According to PBE, hexagonal tantalum nitride TaN (P6<sub>3</sub>/mmc, No. 194) has an E<sub>form</sub> of -0.9 eV/atom. As measured, TaN (phase not stated) has a formation enthalpy of -252.3 kJ/mol (298 K). According to r2SCAN, orthorhombic cobalt nickel silicide CoNiSi<sub>2</sub> (Pmc2<sub>1</sub>, No. 26) has an E<sub>form</sub> of -0.5 eV/atom. At the PW91 level, orthorhombic La-Au compound LaAu (Cmcm, No. 63) (remark: doubtful: it includes the strain energy of another functional's geometry) shows an E<sub>form</sub> of -0.8 eV/atom. According to LDA, orthorhombic Mo<sub>2</sub>S<sub>3</sub>Se (Pmm2, No. 25) (remark: doubtful: it includes the strain energy of another functional's geometry) has an E<sub>form</sub> of -1.0 eV/atom. According to PBE, orthorhombic gallium aluminum phosphide GaAl<sub>2</sub>P<sub>3</sub> (Cmc2<sub>1</sub>, No. 36) (Cmc21 configuration, 33% heteroatomic pairs) has an E<sub>form</sub> of -0.6 eV/atom. At the PBE level, trigonal PbSi<sub>7</sub>C<sub>8</sub> (P3m1, No. 156) shows an E<sub>form</sub> of 0.1 eV/atom. According to SevenNet-l3i5 (machine-learned potential), trigonal WPtS<sub>2</sub>Se<sub>2</sub> (P3m1, No. 156) (remark: doubtful: it includes the strain energy of another functional's geometry) has an E<sub>form</sub> of -0.3 eV/atom. According to PBE+SOC, Ge2SbBiTe5 (P3m1) (remark: doubtful: it includes the strain energy of another functional's geometry) has an E<sub>form</sub> of -0.1 eV/atom. At the SevenNet-0 (machine-learned potential) level, rutile ZnF<sub>2</sub> shows an E<sub>form</sub> of -2.3 eV/atom. When ZnF2 (P42/mnm) is measured, the formation enthalpy is -764 kJ/mol (298 K, thermochemical tables). According to PET-OMat-S (machine-learned potential), trigonal cobalt palladium silicide Co<sub>2</sub>PdSi<sub>6</sub> (P-3m1, No. 164) has an E<sub>form</sub> of -0.4 eV/atom. At the LDA level, Ga5AlP6 (Pm) (remark: doubtful: it includes the strain energy of another functional's geometry) shows an E<sub>form</sub> of -0.4 eV/atom. At the r2SCAN+D3(BJ) level, trigonal Mo<sub>4</sub>SSe<sub>7</sub> (P3m1, No. 156) shows an E<sub>form</sub> of -0.8 eV/atom.